Relaxed structures from a DFT study of interstitial Mn in GeO2 (P42/mnm)

They can include metastable forms and reference structures, such as a clean host or a free molecule. Learned potentials proposed many of the starting structures, and made any amorphous part.

A periodic cell (Ge32MnO64, charge +2, atomic moments summing to 4.8 μB), relaxed in r2SCAN with forces of up to 0.21 eV/Å left:
97
Lattice="0 8.8233 -5.7402 8.8233 0 -5.7402 -8.8233 0 -5.7402" pbc="T T T"
O 0.862 7.969 -15.776
O -1.374 7.507 -14.357
O 3.067 7.445 -14.292
Ge 1.976 6.643 -12.956
O 0.858 3.548 -12.918
O -0.85 5.287 -12.93
Ge -2.213 6.618 -12.914
O -3.561 7.954 -12.925
O 0.762 7.979 -12.939
O 5.342 8.07 -12.905
Mn 4.407 6.604 -11.97
O -1.348 3.084 -11.494
Ge -0.026 4.401 -11.488
O -3.065 5.751 -11.485
O 1.313 5.754 -11.48
O -5.763 7.481 -11.487
O -1.368 7.48 -11.475
O 2.858 7.628 -11.485
Ge -4.42 8.818 -11.49
O -0.857 0.879 -10.068
O 0.855 3.531 -10.069
O 3.598 5.294 -10.138
Ge -6.605 6.623 -10.057
O 5.224 7.939 -10.13
Ge -2.177 2.245 -10.034
Ge 2.169 2.16 -10.031
O 5.269 3.51 -10.019
O -3.541 3.563 -10.047
O -5.261 5.277 -10.046
O -0.864 5.264 -10.038
Ge -2.227 6.605 -10.047
Ge 2.128 6.634 -10.032
Ge 6.693 6.603 -10.029
O -3.569 7.955 -10.046
O 0.812 7.964 -10.042
Ge -0.038 0.032 -8.635
O -3.048 1.325 -8.635
O 1.336 1.337 -8.598
O -5.773 3.057 -8.617
O -1.341 3.072 -8.6
O 3.045 3.087 -8.637
Ge -4.418 4.386 -8.635
Ge 0.032 4.379 -8.636
Ge 4.405 4.43 -8.616
O -7.497 5.741 -8.647
O 1.371 5.725 -8.621
O 5.764 5.766 -8.633
O -1.331 7.494 -8.646
O 3.058 7.467 -8.634
Ge 4.415 8.805 -8.614
O -3.073 5.782 -8.55
O -5.275 0.847 -7.192
O -0.87 0.87 -7.176
O 3.561 0.907 -7.201
Ge -6.645 2.17 -7.204
Ge -2.195 2.178 -7.182
Ge 2.194 2.231 -7.183
Ge 6.637 2.236 -7.2
O -3.559 3.506 -7.202
O 0.865 3.538 -7.179
O 5.268 3.561 -7.192
O -5.354 5.152 -7.171
O -0.765 5.256 -7.199
O 3.558 5.279 -7.187
Ge -1.979 6.595 -7.214
Ge 2.207 6.614 -7.177
O 0.846 7.946 -7.19
O -7.482 1.324 -5.753
Ge 4.415 4.415 -5.751
Ge -8.802 0.01 -5.748
Ge -0.029 0.017 -5.736
Ge 4.429 0.267 -5.724
O 1.355 1.335 -5.749
O -3.084 1.353 -5.745
O 5.795 1.424 -5.738
O -5.801 2.976 -5.738
O -1.357 3.073 -5.748
O 3.075 3.061 -5.745
Ge -4.438 4.128 -5.728
Ge 0.027 4.389 -5.737
O -2.846 5.62 -5.75
O 1.363 5.749 -5.742
O -1.314 7.485 -5.739
O -5.29 0.841 -4.304
O -0.861 0.87 -4.309
O 3.552 0.903 -4.276
Ge -2.188 2.186 -4.315
Ge 2.186 2.223 -4.314
O 0.856 3.537 -4.307
O -0.814 5.27 -4.303
Ge -4.405 0.022 -2.892
Ge 0 0.021 -2.872
O 1.338 1.338 -2.89
O -3.053 1.35 -2.877
O -1.345 3.071 -2.889
Ge -0.006 4.388 -2.872
O -0.861 0.863 -1.439

A periodic cell (Ge32MnO64, charge +4, atomic moments summing to 2.9 μB), relaxed in r2SCAN with forces of up to 0.20 eV/Å left:
97
Lattice="0 8.8233 -5.7402 8.8233 0 -5.7402 -8.8233 0 -5.7402" pbc="T T T"
O 0.894 7.963 -15.749
O -1.34 7.497 -14.36
O 1.371 5.768 -14.31
Ge 4.428 8.805 -14.307
O -0.886 5.34 -13.006
Ge -2.244 6.748 -12.973
Ge 2.191 6.758 -12.928
O -3.567 7.969 -12.88
O 0.851 8.008 -12.901
O 5.306 7.97 -12.888
O 1.02 3.584 -12.826
O -1.295 2.919 -11.46
Mn 1.982 4.36 -11.458
Ge -1.246 4.634 -11.461
O -2.882 5.617 -11.461
O 5.767 5.796 -11.46
O 1.22 5.944 -11.46
O -5.728 7.446 -11.461
O -1.355 7.457 -11.461
O 3.095 7.466 -11.459
Ge 4.428 8.811 -11.46
O 3.379 5.125 -10.168
O 1.025 3.582 -10.091
O -0.855 0.819 -10.042
Ge 2.222 2.046 -9.972
Ge -2.222 2.09 -9.993
O -3.478 3.549 -10.047
O 5.327 3.574 -9.991
O -5.243 5.238 -10.037
Ge -6.605 6.602 -10.036
Ge 6.655 6.61 -10.028
Ge 2.188 6.763 -9.992
O -3.567 7.966 -10.041
O 0.848 8.011 -10.017
O 5.306 7.972 -10.032
O -0.882 5.339 -9.915
Ge -2.243 6.746 -9.949
Ge -0.005 0.002 -8.603
O -3.074 1.34 -8.559
O 1.31 1.349 -8.567
O -5.713 3.002 -8.596
O -1.277 3.025 -8.637
O 3.113 3 -8.582
Ge -8.755 4.389 -8.592
Ge -4.407 4.363 -8.617
Ge 0.068 4.387 -8.586
Ge 4.413 4.364 -8.567
O -3.13 5.791 -8.56
O 1.371 5.768 -8.612
O 5.69 5.795 -8.62
O -5.696 7.428 -8.599
O 3.125 7.43 -8.582
O -1.341 7.497 -8.562
Ge 4.427 8.806 -8.615
O -5.266 0.802 -7.172
O -0.881 0.834 -7.159
O 3.538 0.818 -7.156
Ge -6.602 2.05 -7.208
Ge 6.601 2.091 -7.188
Ge -2.155 2.195 -7.155
O -3.498 3.572 -7.191
O 0.903 3.555 -7.155
O -0.851 5.242 -7.173
Ge -2.168 6.61 -7.152
O 0.892 7.961 -7.171
Ge 2.208 2.178 -7.146
O 5.347 3.552 -7.136
O 3.579 5.238 -7.145
Ge 2.216 6.602 -7.144
O -5.443 5.128 -7.012
Ge -4.415 0.011 -5.719
Ge -0.015 0.026 -5.721
O -7.455 1.306 -5.72
O 1.331 1.349 -5.72
O 5.737 1.335 -5.72
O -3.082 1.38 -5.72
O -5.667 2.935 -5.719
O 3.086 3.002 -5.721
O -1.328 3.065 -5.72
Ge 4.355 4.316 -5.722
Ge -4.178 4.395 -5.721
Ge 0.015 4.416 -5.719
O 1.358 5.75 -5.72
O -1.304 7.433 -5.72
Ge 0.023 8.77 -5.72
O -5.268 0.799 -4.268
O -0.881 0.835 -4.282
O 3.538 0.819 -4.284
Ge -2.156 2.195 -4.285
Ge 2.207 2.178 -4.296
O 0.903 3.555 -4.283
O -0.852 5.242 -4.267
O -3.074 1.339 -2.881
O 1.311 1.35 -2.872
Ge -0.007 0.004 -2.836
O -1.276 3.024 -2.804
O -0.857 0.818 -1.397

A periodic cell (Ge32MnO64, charge +4, net moment 3 μB), relaxed in HSE06 with forces of up to 0.18 eV/Å left:
97
Lattice="0 8.8233 -5.7402 8.8233 0 -5.7402 -8.8233 0 -5.7402" pbc="T T T"
O 0.988 8.095 -15.948
O -1.283 7.455 -14.38
O 1.299 5.785 -14.338
Ge 4.405 8.777 -14.313
O 0.835 3.628 -12.915
O -0.877 5.259 -12.915
Ge -2.149 6.598 -12.913
Ge 2.197 6.628 -12.898
O -3.499 7.986 -12.943
O 0.876 8.008 -12.928
O 5.275 7.959 -12.908
O 1.238 1.503 -11.474
O -1.348 3.034 -11.474
O 3.053 3.084 -11.474
Ge -4.37 4.379 -11.474
Ge -0.046 4.447 -11.474
Ge 4.42 4.454 -11.474
O -3.067 5.793 -11.474
O 1.317 5.794 -11.474
O 5.741 5.772 -11.474
O -5.651 7.323 -11.474
O -1.346 7.492 -11.474
O 3.065 7.462 -11.474
Ge 4.396 8.805 -11.474
Ge 8.454 8.82 -11.474
O 5.282 3.578 -10.052
Ge 2.197 6.628 -10.051
O -0.917 0.84 -10.005
Ge -2.267 2.228 -10.037
Ge 2.166 2.414 -9.992
O -3.539 3.567 -10.033
O 0.835 3.629 -10.033
O -5.251 5.198 -10.034
O -0.877 5.259 -10.033
O 3.535 5.256 -10.027
Ge -6.582 6.413 -9.994
Ge -2.149 6.598 -10.035
Ge 6.587 6.576 -10.017
O -3.499 7.986 -10.005
O 0.876 8.008 -10.021
O 5.275 7.959 -10.04
Ge 0.002 0.05 -8.572
O -3.132 1.372 -8.569
O 1.35 1.392 -8.643
O 5.692 1.372 -8.639
O -5.714 3.042 -8.611
O -1.353 3.049 -8.624
O 3.109 3.043 -8.598
O 7.47 3.049 -8.584
Ge -4.374 4.41 -8.583
Ge -0.042 4.417 -8.583
Ge 4.45 4.41 -8.625
Ge 8.781 4.417 -8.626
O -3.064 5.777 -8.624
O 1.299 5.785 -8.61
O 5.759 5.777 -8.585
O -5.766 7.433 -8.642
O 3.057 7.433 -8.566
O -1.283 7.455 -8.569
Ge 4.405 8.777 -8.635
O 3.531 0.819 -7.188
O -0.869 0.868 -7.168
Ge 2.21 2.199 -7.16
Ge 6.557 2.228 -7.171
Ge -2.18 2.25 -7.19
Ge -6.657 2.414 -7.216
O -3.541 3.578 -7.156
O 0.872 3.571 -7.181
O 5.285 3.567 -7.175
O -0.875 5.249 -7.156
O 3.572 5.198 -7.175
O -5.288 5.256 -7.181
Ge 2.242 6.413 -7.214
Ge -2.236 6.576 -7.191
O -5.405 0.732 -7
O 0.988 8.095 -6.999
Mn -6.619 0 -5.734
Ge -4.047 0.006 -5.734
Ge 0.011 0.022 -5.734
O 5.752 1.334 -5.734
O -3.032 1.426 -5.734
O 1.343 1.365 -5.734
O 3.09 3.031 -5.734
O -1.333 3.055 -5.734
Ge -0.012 4.373 -5.734
O 1.354 5.742 -5.734
O -1.385 7.4 -5.734
O -5.404 0.732 -4.468
O 3.531 0.819 -4.28
O -0.868 0.867 -4.3
Ge 2.21 2.199 -4.309
Ge -2.18 2.25 -4.278
O 0.872 3.571 -4.287
O -0.875 5.249 -4.312
Ge 0.002 0.05 -2.896
O 1.349 1.393 -2.825
O -0.917 0.841 -1.463

A periodic cell (Ge32MnO64, charge +3, net moment 4 μB), relaxed in HSE06:
97
Lattice="0 8.8233 -5.7402 8.8233 0 -5.7402 -8.8233 0 -5.7402" pbc="T T T"
O 0.878 8.034 -15.881
O -1.321 7.456 -14.369
O 1.312 5.764 -14.331
Ge 4.398 8.81 -14.338
O 0.839 3.622 -12.913
O -0.869 5.27 -12.913
Ge -2.162 6.603 -12.908
Ge 2.204 6.63 -12.902
O -3.502 7.975 -12.928
O 0.871 7.991 -12.925
O 5.253 7.959 -12.92
O 1.265 1.529 -11.474
O -1.357 3.051 -11.474
O 3.065 3.098 -11.474
Ge -4.378 4.379 -11.474
Ge -0.038 4.448 -11.474
Ge 4.423 4.443 -11.474
O -3.06 5.775 -11.474
O 1.333 5.787 -11.474
O 5.734 5.758 -11.474
O -5.682 7.298 -11.474
O 7.385 7.406 -11.474
O -1.342 7.489 -11.474
O 3.061 7.471 -11.474
Ge 4.396 8.813 -11.474
Ge 8.463 8.781 -11.474
O -0.914 0.851 -10.02
Ge -2.255 2.223 -10.04
Ge 2.181 2.4 -9.997
O -3.547 3.557 -10.035
O 0.838 3.622 -10.035
O 5.282 3.566 -10.047
O -5.254 5.204 -10.035
O -0.869 5.27 -10.035
O 3.548 5.263 -10.028
Ge -6.597 6.426 -9.996
Ge -2.161 6.603 -10.04
Ge 2.204 6.63 -10.046
Ge 6.567 6.578 -10.011
O -3.502 7.975 -10.02
O 0.871 7.991 -10.023
O 5.253 7.959 -10.028
Ge 0.01 0.016 -8.599
O -3.095 1.37 -8.579
O 1.363 1.381 -8.646
O 5.728 1.37 -8.629
O -5.728 3.062 -8.617
O -1.346 3.063 -8.628
O 3.094 3.062 -8.592
O 7.478 3.063 -8.581
Ge -4.38 4.406 -8.587
Ge -0.037 4.42 -8.587
Ge 4.443 4.406 -8.621
Ge 8.787 4.42 -8.621
O -3.07 5.764 -8.628
O 1.312 5.764 -8.617
O 5.753 5.764 -8.581
O -5.778 7.445 -8.646
O 3.045 7.446 -8.562
O -1.321 7.456 -8.579
Ge 4.398 8.81 -8.61
O 3.536 0.836 -7.185
O -0.846 0.867 -7.18
Ge -2.16 2.249 -7.197
Ge 2.203 2.197 -7.161
Ge 6.569 2.223 -7.169
Ge -6.643 2.4 -7.211
O -3.541 3.566 -7.161
O 0.86 3.563 -7.18
O 5.276 3.557 -7.173
O 3.569 5.204 -7.173
O -5.276 5.263 -7.18
O -0.875 5.26 -7.161
Ge 2.226 6.426 -7.212
Ge -2.256 6.578 -7.197
O -5.294 0.792 -7.067
O 0.877 8.034 -7.067
Mn -6.62 0.002 -5.734
Ge -4.055 0.045 -5.734
Ge 0.011 0.014 -5.734
O 5.749 1.338 -5.734
O -2.978 1.421 -5.734
O 1.346 1.355 -5.734
O 3.075 3.04 -5.734
O -1.327 3.068 -5.734
Ge -0.015 4.383 -5.734
O 1.342 5.729 -5.734
O -5.293 0.792 -4.401
O 3.536 0.835 -4.283
O -0.846 0.867 -4.288
Ge -2.16 2.249 -4.271
Ge 2.203 2.197 -4.307
O 0.86 3.563 -4.287
O -0.875 5.26 -4.307
Ge 0.01 0.016 -2.87
O 1.363 1.381 -2.822
O -0.915 0.851 -1.448

A periodic cell (Ge32MnO64, charge +2, net moment 5 μB), relaxed in HSE06:
97
Lattice="0 8.8233 -5.7402 8.8233 0 -5.7402 -8.8233 0 -5.7402" pbc="T T T"
O 0.82 7.992 -15.841
O -1.343 7.456 -14.36
O 1.327 5.768 -14.341
Ge 0.007 8.821 -14.346
O 0.845 3.651 -12.925
O -0.871 5.28 -12.913
Ge -2.176 6.604 -12.907
Ge 2.209 6.63 -12.908
O -3.498 7.975 -12.925
O 0.869 7.983 -12.921
O 5.248 7.964 -12.922
O 1.203 1.626 -11.474
O -1.352 3.063 -11.474
O 3.071 3.105 -11.474
Ge 4.42 4.436 -11.474
Ge -0.032 4.452 -11.474
O -3.064 5.763 -11.474
O 1.338 5.79 -11.474
O 5.734 5.757 -11.474
O -5.617 7.201 -11.474
O 7.371 7.424 -11.474
O -1.345 7.484 -11.474
O 3.063 7.474 -11.474
Ge 4.398 8.819 -11.474
Ge 8.497 8.782 -11.474
O -0.918 0.851 -10.024
Ge -2.24 2.222 -10.042
Ge 2.161 2.383 -10.015
O -3.545 3.547 -10.035
O 5.285 3.56 -10.048
O 0.846 3.651 -10.023
O -5.262 5.175 -10.023
O -0.871 5.28 -10.035
O 3.552 5.265 -10.029
Ge -6.577 6.443 -10.015
Ge -2.176 6.604 -10.041
Ge 2.209 6.63 -10.04
Ge 6.564 6.586 -10.012
O -3.498 7.975 -10.023
O 0.869 7.983 -10.027
O 5.248 7.964 -10.026
Ge -4.423 0.006 -8.603
Ge 4.4 0.006 -8.605
O -3.073 1.37 -8.588
O 1.355 1.374 -8.645
O 5.75 1.37 -8.62
O -5.743 3.058 -8.607
O -1.341 3.07 -8.624
O 3.08 3.058 -8.601
O 7.482 3.07 -8.584
Ge -4.386 4.392 -8.585
Ge -0.03 4.435 -8.585
Ge 4.437 4.392 -8.623
Ge 8.793 4.435 -8.623
O -3.075 5.756 -8.624
O 1.327 5.768 -8.607
O 5.748 5.756 -8.584
O -5.771 7.452 -8.646
O -1.343 7.456 -8.588
O 3.052 7.452 -8.562
Ge 0.007 8.821 -8.603
O 3.538 0.843 -7.181
O -0.84 0.862 -7.182
Ge -2.156 2.24 -7.196
Ge 2.198 2.196 -7.167
Ge 6.584 2.222 -7.167
Ge -6.663 2.383 -7.193
O 5.279 3.547 -7.173
O -3.539 3.56 -7.16
O 0.855 3.562 -7.179
O 3.562 5.175 -7.186
O -5.271 5.265 -7.179
O -0.877 5.266 -7.16
Ge 2.246 6.443 -7.193
Ge -2.26 6.586 -7.196
O -5.236 0.834 -7.107
O 0.819 7.992 -7.107
Mn -6.619 0.001 -5.734
Ge -4.09 0.044 -5.734
Ge 0.009 0.007 -5.734
O 5.751 1.343 -5.734
O -2.964 1.402 -5.734
O 1.344 1.352 -5.734
O 3.069 3.037 -5.734
O -1.326 3.069 -5.734
Ge -0.012 4.39 -5.734
Ge 4.439 4.374 -5.734
O 1.336 5.722 -5.734
O -5.236 0.834 -4.361
O 3.538 0.843 -4.287
O -0.84 0.863 -4.286
Ge -2.156 2.24 -4.272
Ge 2.198 2.196 -4.3
O 0.855 3.562 -4.289
O -0.877 5.266 -4.308
O 1.355 1.374 -2.823
O -0.918 0.851 -1.445

A periodic cell (Ge32MnO64, charge +1, net moment 4 μB), relaxed in HSE06:
97
Lattice="0 8.8233 -5.7402 8.8233 0 -5.7402 -8.8233 0 -5.7402" pbc="T T T"
O 0.913 7.839 -15.596
O -1.357 7.459 -14.339
Ge 0.04 8.793 -14.309
O 0.851 3.62 -12.927
O -0.88 5.27 -12.902
Ge -2.199 6.625 -12.9
Ge 2.223 6.61 -12.893
O -3.541 7.991 -12.913
O 0.874 7.968 -12.878
O 5.271 7.982 -12.917
O 1.332 1.722 -11.474
O -1.347 3.035 -11.474
Ge -0.011 4.427 -11.474
O -3.083 5.781 -11.474
O 1.358 5.765 -11.474
O 5.754 5.758 -11.474
O -5.709 7.391 -11.474
O 7.365 7.426 -11.474
O -1.356 7.481 -11.474
O 3.083 7.463 -11.474
Mn -7.217 8.701 -11.472
Ge 4.398 8.815 -11.474
Ge 2.223 6.61 -10.055
O 0.874 7.968 -10.07
Ge -2.268 2.263 -10.012
Ge 2.238 2.357 -10.024
O -3.562 3.573 -10.047
O 0.852 3.62 -10.022
O 5.303 3.579 -10.034
O -5.262 5.232 -10.031
O -0.88 5.27 -10.046
O 3.579 5.271 -10.039
Ge -6.602 6.496 -9.972
Ge -2.199 6.625 -10.048
Ge 6.572 6.586 -10.002
O -3.542 7.991 -10.035
O 5.271 7.982 -10.031
O -0.979 0.867 -9.921
O 1.379 5.699 -8.652
Ge 4.388 0.001 -8.608
O -3.123 1.394 -8.578
O 1.349 1.383 -8.631
O 5.7 1.395 -8.63
O -5.733 3.074 -8.621
O -1.362 3.079 -8.603
O 3.09 3.074 -8.587
O 7.461 3.079 -8.605
Ge -4.394 4.416 -8.586
Ge -0.021 4.425 -8.603
Ge 4.429 4.416 -8.622
Ge 8.803 4.425 -8.605
O -7.445 5.699 -8.556
O -3.076 5.762 -8.628
O 5.748 5.762 -8.58
O -5.715 7.423 -8.586
O 3.109 7.422 -8.623
O -1.357 7.459 -8.609
Ge 0.041 8.793 -8.639
O 0.913 7.84 -7.351
O -0.85 0.849 -7.171
O 3.543 0.852 -7.169
Ge -2.191 2.213 -7.173
Ge 2.187 2.201 -7.169
Ge 6.556 2.262 -7.196
Ge -6.585 2.356 -7.185
O -3.52 3.579 -7.174
O 0.85 3.565 -7.173
O 5.261 3.573 -7.161
O 3.562 5.232 -7.178
O -5.245 5.271 -7.17
O -0.862 5.278 -7.167
Ge 2.221 6.496 -7.236
Ge -2.252 6.586 -7.206
O -5.327 0.826 -7.125
Ge -4.313 0.021 -5.734
Ge 0 0.004 -5.734
Ge 8.239 0.125 -5.734
O 5.789 1.33 -5.734
O -3.047 1.374 -5.734
O 1.34 1.361 -5.734
O -5.67 3.136 -5.734
O -1.34 3.057 -5.734
O 3.058 3.055 -5.734
Ge -4.371 4.436 -5.734
Ge -0.004 4.407 -5.734
Ge 4.403 4.411 -5.734
O 1.36 5.744 -5.734
O -5.327 0.826 -4.343
O -0.85 0.849 -4.296
O 3.544 0.852 -4.299
Ge -2.191 2.214 -4.295
Ge 2.187 2.201 -4.299
O 0.849 3.565 -4.295
O -0.862 5.278 -4.301
Ge 4.388 0.001 -2.86
O 1.349 1.383 -2.837
O -0.979 0.867 -1.547

A periodic cell (Ge32MnO64, charge +5), relaxed in HSE06 with forces of up to 0.14 eV/Å left:
97
Lattice="0 8.8233 -5.7402 8.8233 0 -5.7402 -8.8233 0 -5.7402" pbc="T T T"
O 1.052 8.1 -15.934
O -1.29 7.42 -14.375
O 1.302 5.795 -14.331
Ge 4.42 8.778 -14.305
Ge -2.18 6.454 -12.996
O -3.5 7.913 -12.974
O 0.824 3.623 -12.916
O -0.853 5.255 -12.909
Ge 2.208 6.628 -12.898
O 0.853 8.007 -12.912
O 5.286 7.965 -12.903
O 1.278 1.449 -11.475
O -1.345 3.033 -11.474
O 3.03 3.083 -11.474
Ge -0.028 4.426 -11.475
Ge 4.393 4.46 -11.474
O -3.047 5.756 -11.474
O 1.312 5.798 -11.474
O 5.742 5.774 -11.474
O -5.69 7.314 -11.474
O 3.057 7.478 -11.474
O -1.473 7.559 -11.474
Ge -2.958 8.612 -11.474
Ge 4.402 8.814 -11.474
Ge 8.613 8.791 -11.475
O 5.257 3.58 -10.055
Ge 2.207 6.628 -10.05
O -0.897 0.818 -10.017
Ge -2.254 2.207 -10.044
Ge 2.13 2.402 -9.988
O -3.545 3.561 -10.027
O 0.823 3.623 -10.033
O -5.259 5.22 -10.037
O -0.853 5.255 -10.04
O 3.524 5.259 -10.03
Ge -6.612 6.46 -10.001
Ge -2.18 6.453 -9.952
Ge 6.604 6.594 -10.049
O -3.5 7.913 -9.974
O 0.853 8.007 -10.037
O 5.285 7.965 -10.043
O 5.698 1.366 -8.658
Ge -0.012 0.038 -8.581
O -3.125 1.366 -8.55
O 1.308 1.407 -8.605
O -5.734 3.048 -8.605
O 3.089 3.049 -8.604
O -1.343 3.053 -8.634
O 7.481 3.053 -8.575
Ge -4.413 4.4 -8.588
Ge -0.016 4.42 -8.568
Ge 4.411 4.4 -8.619
O -3.076 5.734 -8.567
O 5.747 5.734 -8.64
O 1.302 5.795 -8.617
O -1.29 7.421 -8.573
O -5.751 7.451 -8.634
O 3.072 7.451 -8.575
Ge 4.418 8.779 -8.641
O 3.537 0.832 -7.189
Ge 2.226 2.214 -7.17
Ge 6.569 2.207 -7.164
Ge -2.191 2.328 -7.203
Ge -6.693 2.4 -7.22
O -3.566 3.58 -7.152
O 0.876 3.571 -7.175
O 5.278 3.561 -7.181
O -0.873 5.243 -7.159
O 3.565 5.22 -7.172
O -5.299 5.259 -7.178
Ge 2.211 6.46 -7.208
Ge -2.219 6.593 -7.159
O -5.509 0.778 -7.066
O -0.935 0.834 -7.132
O 1.052 8.1 -7.013
Mn -6.296 0.099 -5.733
Ge 0.117 0.093 -5.734
O 5.746 1.34 -5.734
O 1.364 1.398 -5.734
O -3.121 1.485 -5.734
O 3.088 3.037 -5.734
O -1.335 3.072 -5.734
Ge 0.004 4.396 -5.734
Ge 4.428 4.363 -5.734
O 1.339 5.74 -5.734
O -1.343 7.413 -5.734
O -5.508 0.777 -4.404
O -0.935 0.834 -4.337
O 3.537 0.832 -4.278
Ge 2.226 2.214 -4.299
Ge -2.191 2.328 -4.265
O 0.876 3.571 -4.293
O -0.873 5.243 -4.309
Ge -0.013 0.039 -2.888
O 1.307 1.407 -2.864
Ge -0.016 4.42 -2.9
O -0.897 0.818 -1.451

A periodic cell (Ge32MnO64, charge +5, net moment 2 μB), relaxed in HSE06 with forces of up to 0.21 eV/Å left:
97
Lattice="0 8.8233 -5.7402 8.8233 0 -5.7402 -8.8233 0 -5.7402" pbc="T T T"
O 1.033 8.105 -15.956
O -1.289 7.424 -14.375
O 1.319 5.801 -14.344
Ge 4.441 8.779 -14.272
Ge -2.171 6.459 -12.991
O -3.512 7.897 -12.993
O 0.859 3.618 -12.923
O -0.836 5.263 -12.911
Ge 2.206 6.628 -12.9
O 0.845 8 -12.914
O 5.287 7.957 -12.883
O 1.258 1.487 -11.474
O -1.337 3.035 -11.472
O 3.063 3.07 -11.47
Ge -0.016 4.418 -11.486
Ge 4.405 4.46 -11.473
O -3.039 5.757 -11.472
O 1.32 5.791 -11.477
O 5.744 5.773 -11.469
O -5.668 7.284 -11.484
O 3.053 7.479 -11.473
O -1.506 7.591 -11.475
Ge -3.054 8.588 -11.479
Ge 8.545 8.814 -11.472
Ge 4.403 8.811 -11.445
O 5.268 3.573 -10.054
O -0.902 0.829 -10.002
Ge -2.257 2.213 -10.034
Ge 2.136 2.43 -10.006
O -3.537 3.56 -10.028
O 0.828 3.631 -10.029
O -5.237 5.213 -10.036
O -0.84 5.266 -10.048
O 3.53 5.253 -10.03
Ge -6.576 6.444 -10.019
Ge -2.167 6.462 -9.954
Ge 2.203 6.625 -10.05
Ge 6.587 6.598 -10.038
O -3.518 7.91 -9.953
O 0.837 7.998 -10.045
O 5.262 7.974 -10.008
O 5.705 1.364 -8.652
Ge -0.022 0.025 -8.578
O 1.349 1.379 -8.631
O -5.735 3.059 -8.622
O -1.342 3.063 -8.633
O 3.089 3.052 -8.603
O 7.485 3.057 -8.572
Ge -4.407 4.392 -8.586
Ge -0.016 4.428 -8.569
Ge 4.424 4.39 -8.625
O -3.065 5.731 -8.572
O 5.76 5.723 -8.632
O 1.305 5.788 -8.611
O -1.289 7.432 -8.569
O 3.053 7.441 -8.576
O -5.754 7.475 -8.642
Ge 4.357 8.822 -8.595
O -3.12 1.372 -8.547
O 3.551 0.835 -7.172
Ge 2.24 2.219 -7.166
Ge 6.574 2.215 -7.162
Ge -2.191 2.319 -7.205
Ge -6.647 2.358 -7.231
O -3.562 3.579 -7.151
O 0.869 3.556 -7.183
O 5.286 3.552 -7.179
O -0.871 5.248 -7.157
O 3.586 5.198 -7.177
O -5.291 5.263 -7.18
Ge 2.251 6.429 -7.207
Ge -2.219 6.586 -7.159
O -5.484 0.811 -7.105
O -0.906 0.856 -7.147
O 1.033 8.113 -7
Mn -6.461 0.031 -5.779
Ge 0.105 0.097 -5.738
O 5.761 1.335 -5.727
O 1.368 1.393 -5.745
O -3.111 1.465 -5.721
O 3.089 3.045 -5.734
O -1.34 3.071 -5.738
Ge 0.002 4.396 -5.734
Ge 4.443 4.358 -5.733
O 1.343 5.731 -5.742
O -1.361 7.415 -5.728
O -5.538 0.798 -4.336
O 3.527 0.843 -4.279
O -0.92 0.852 -4.336
Ge 2.217 2.217 -4.305
Ge -2.178 2.32 -4.264
O 0.874 3.571 -4.302
O -0.87 5.249 -4.307
Ge -0.014 0.053 -2.904
O 1.291 1.413 -2.877
Ge 0.002 4.419 -2.899
O -0.908 0.824 -1.461

A periodic cell (Ge32MnO64, charge +5, net moment 2 μB), relaxed in HSE06 with forces of up to 0.14 eV/Å left:
97
Lattice="0 8.8233 -5.7402 8.8233 0 -5.7402 -8.8233 0 -5.7402" pbc="T T T"
O 0.986 8.094 -15.945
O -1.286 7.458 -14.379
O 1.302 5.778 -14.336
Ge 4.402 8.775 -14.317
O 0.83 3.625 -12.913
O -0.875 5.264 -12.915
Ge -2.152 6.6 -12.913
Ge 2.198 6.622 -12.903
O -3.502 7.981 -12.946
O 0.874 8.002 -12.924
O 5.272 7.957 -12.908
O 1.24 1.511 -11.474
O -1.353 3.036 -11.474
O 3.053 3.089 -11.474
Ge -4.365 4.384 -11.474
Ge -0.051 4.442 -11.474
Ge 4.419 4.448 -11.474
O -3.063 5.79 -11.474
O 1.322 5.792 -11.474
O 5.744 5.764 -11.474
O -5.656 7.316 -11.474
O -1.346 7.495 -11.474
O 3.063 7.468 -11.474
Ge 4.405 8.811 -11.474
Ge 8.458 8.82 -11.474
O 5.277 3.574 -10.051
O -0.914 0.845 -10.003
Ge -2.264 2.226 -10.035
Ge 2.167 2.412 -9.995
O -3.541 3.562 -10.033
O 0.83 3.625 -10.035
O -5.246 5.201 -10.035
O -0.875 5.264 -10.033
O 3.541 5.262 -10.029
Ge -6.583 6.414 -9.994
Ge -2.152 6.6 -10.035
Ge 2.198 6.623 -10.046
Ge 6.59 6.576 -10.019
O -3.502 7.981 -10.003
O 0.875 8.002 -10.024
O 5.272 7.957 -10.04
Ge 0.005 0.05 -8.577
O -3.13 1.369 -8.569
O 1.352 1.39 -8.639
O 5.693 1.368 -8.639
O -5.718 3.049 -8.612
O 3.106 3.049 -8.596
O -1.355 3.051 -8.622
O 7.468 3.051 -8.586
Ge -4.374 4.411 -8.586
Ge -0.042 4.416 -8.586
Ge 4.45 4.411 -8.622
Ge 8.782 4.416 -8.622
O -3.061 5.775 -8.622
O 1.302 5.777 -8.613
O 5.762 5.775 -8.586
O -5.768 7.437 -8.639
O 3.055 7.437 -8.569
O -1.286 7.458 -8.569
Ge 4.402 8.776 -8.631
O 3.533 0.824 -7.184
O -0.865 0.87 -7.168
Ge 2.21 2.203 -7.162
Ge 6.56 2.226 -7.173
Ge -2.183 2.251 -7.19
Ge -6.656 2.412 -7.213
O -3.546 3.574 -7.157
O 0.867 3.565 -7.179
O 5.282 3.562 -7.175
O 3.577 5.202 -7.173
O -5.283 5.261 -7.179
O -0.87 5.252 -7.157
Ge 2.24 6.415 -7.213
Ge -2.233 6.576 -7.19
O -5.402 0.732 -7.004
O 0.986 8.094 -7.003
Mn -6.62 0.002 -5.734
Ge -4.051 0.006 -5.734
Ge 0.002 0.016 -5.734
O 5.754 1.332 -5.734
O -3.027 1.426 -5.734
O 1.344 1.358 -5.734
O 3.085 3.035 -5.734
O -1.337 3.062 -5.734
Ge -0.011 4.378 -5.734
O 1.354 5.737 -5.734
O -1.389 7.4 -5.734
O -5.402 0.732 -4.465
O 3.533 0.824 -4.284
O -0.865 0.87 -4.3
Ge 2.209 2.204 -4.305
Ge -2.183 2.251 -4.278
O 0.867 3.565 -4.289
O -0.87 5.253 -4.311
Ge 0.005 0.051 -2.891
O 1.352 1.389 -2.83
O -0.914 0.845 -1.465
